DFT results

At the r²SCAN level, TaRhRu2 (P4/mmm) shows an elastic tensor component C13 of 234.0 GPa, an elastic tensor component C33 of 411.8 GPa, an elastic tensor component C44 of 206.9 GPa, a Drude ħω_p (rms average over x, y and z) of 7.023 eV, an in-plane Drude plasma frequency of 7.065 eV and a bare c-axis plasma frequency ωp,c of 6.939 eV.

According to PET-OMat-S (machine-learned potential), CoAgAl₂ (#225) has a longitudinal wave velocity of the polycrystalline aggregate of 5.267 km/s, a shear sound speed (polycrystalline) of 2.460 km/s and a Debye temperature derived from elastic moduli of 342.4 K.

According to PBEsol, AlIn3Sb4 (P-43m) has a mean atomic volume of 33.2 Å3/atom.

According to PBEsol, HgZn₂S₃ (#156) has a harmonic mean of the directional hole effective masses of 0.278 m_0, an arithmetic mean of the Voigt and Reuss shear moduli of 25.70 GPa, a Young's modulus (Voigt–Reuss–Hill average) of 68.72 GPa, an elastic tensor component C11 of 105.7 GPa and an elastic tensor component C12 of 48.96 GPa.

Experiment gives HAlO2 (Pmn21) a shear modulus of 145.2 GPa (single crystal, Brillouin scattering), a longitudinal speed of sound of 10.04 km/s (single crystal, 295 K, Brillouin scattering) and a transverse speed of sound of 6.41 km/s (single crystal, 295 K, Brillouin scattering). At the PBEsol level, δ-HAlO₂ (#31) shows an arithmetic mean of the Voigt and Reuss shear moduli of 151.3 GPa, a Young's modulus (Voigt–Reuss–Hill average) of 354.6 GPa, a Poisson's ratio (Hill) of 0.172, a longitudinal wave velocity of the polycrystalline aggregate of 10.35 km/s and a shear sound speed (polycrystalline) of 6.520 km/s.

Experiment gives Li (Im-3m) a shear modulus of 2.83 GPa (acoustic pulse-echo) and a Poisson's ratio of 0.346 (Voigt-Reuss-Hill average of measured elastic constants). Experiment gives Li (bcc, Im-3m) a Young's modulus of 11.7 GPa. At the PET-OMAD-S (machine-learned potential) level, fcc lithium metal shows an arithmetic mean of the Voigt and Reuss shear moduli of 6.42 GPa, a Young's modulus (Voigt–Reuss–Hill average) of 16.61 GPa, an elastic tensor component C11 of 17.17 GPa, an elastic tensor component C12 of 11.54 GPa, an elastic tensor component C44 of 11.03 GPa and a Poisson's ratio (Hill) of 0.294.

According to TPSS, Hf₂NbC₂N (#107) (remark: doubtful: it includes the strain energy of another functional's geometry) has a formation energy of -1.24 eV/atom.

According to LDA, NbFe2Al (Fm-3m) (on the lattice of NbRu2Al) (remark: doubtful: the gap is so narrow that the bands may be crossed or inverted) has a computed minimum vertical band gap of 0.147 eV.

At the LDA level, hcp thallium metal shows a density of states N(E) averaged over approximately EF ± 0.2 eV of 0.393 states/eV per atom and an average Fermi velocity of 12.05 10⁵ m/s.

According to r2SCAN+D4, villiaumite (sodium fluoride) (-1% uniaxial strain parallel to [110]) has a harmonic mean of the directional hole effective masses of 2.396 m_0, a strain energy per atom of 0.407 meV atom⁻¹ and a σ (uniaxial, tension positive) of -0.950 GPa.

According to HSE06@PBE, SrMg₂As₂ (#164) has a computed VBM–CBM gap of 1.97 eV.

At the SevenNet-0 (machine-learned potential) level, HfTaVC2 (R3m) shows a mean atomic volume of 12.8 Å3/atom.

According to HSE06@PBE, β-strontium cyanamide (biaxially strained by -0.8% in the (0001) plane) has a computed VBM–CBM gap of 4.47 eV.

Experimentally, unstrained Sn (body-centred tetragonal, I41/amd) has a = 5.832, c = 3.181 Å (298 K). Experimentally, unstrained Sn (white (β), I41/amd) has a density of 7.28 g/cm³ (298 K). At the PBEsol level, β-Sn (I41/amd) (+0.8% biaxial strain in the (001) plane) shows an a-axis length of 5.864 Å, a unit-cell parameter c of 3.148 Å, a mass density of 7.283 g cm⁻³, an avg. NN distance rNN of 3.036 Å, a minimum distance from Sn to its nearest neighbors of 3.036 Å and a longest center-to-vertex distance in the Sn coordination polyhedron of 3.148 Å.

At the PBEsol level, Ni₂GeSi (#25) shows a lowest zone-centre optic mode frequency (negative when imaginary) of 142.2 cm^-1, a λ of 0.221 and an average distance an electron travels between collisions at 300 K of 13.41 nm.

At the PBE level, AlBAs₂ (#156) (remark: doubtful: the gap is so narrow that the bands may be inverted) shows a CBM effective mass of 0.11 m_0.

According to r²SCAN, WMo₂ (#164) has a ρab (phonon-limited, 300 K) of 5.640 μΩ·cm, a phonon-induced electrical resistivity in the c direction at 300 K of 5.361 μΩ·cm, a λ of 0.355 and an average distance an electron travels between collisions at 300 K of 14.47 nm.

At the PBEsol level, TiRhCuAl (#99) shows a directionally averaged resistivity–mean free path product of 10.61 10⁻¹⁶ Ω m², an ab-plane ρ × λ of 9.869 10⁻¹⁶ Ω m², a ρλ product along [001] of 12.47 10⁻¹⁶ Ω m², a Poisson's ratio (Hill) of 0.318, a longitudinal wave velocity of the polycrystalline aggregate of 5.985 km/s and a shear sound speed (polycrystalline) of 3.093 km/s.

According to PBEsol, L12 ScPd₃ has a density of states N(E) averaged over approximately EF ± 0.2 eV of 0.665 states/eV per atom, an average Fermi velocity of 3.682 10⁵ m/s, a Drude ħω_p (rms average over x, y and z) of 4.826 eV and a directionally averaged resistivity–mean free path product of 11.09 10⁻¹⁶ Ω m².

In the lab, unstrained BP (F-43m) shows a band gap of 2.0 eV (300 K). According to r²SCAN, cubic boron phosphide (uniaxial strain ∥ [001]: +2.4%, transverse dimensions constant) has a computed VBM–CBM gap of 1.28 eV.

According to PBEsol, TaNbMoP₃ (#156) has a bulk modulus B0 of 216 GPa.

According to PBEsol, MgLi₂In (#225) has a bulk modulus B0 of 33 GPa.

According to r2SCAN+rVV10, cooperite (platinum monosulfide) ((001) plane strained biaxially by -4.5%, remaining dimensions unchanged) has a strain energy per atom of 73.14 meV atom⁻¹ and an average in-plane stress (tensile positive) of -15.43 GPa.

Experiment gives ZnTe (F-43m) a band gap of 2.26 eV. According to PBE0@PBE, zinc telluride has a computed minimum vertical band gap of 2.875 eV.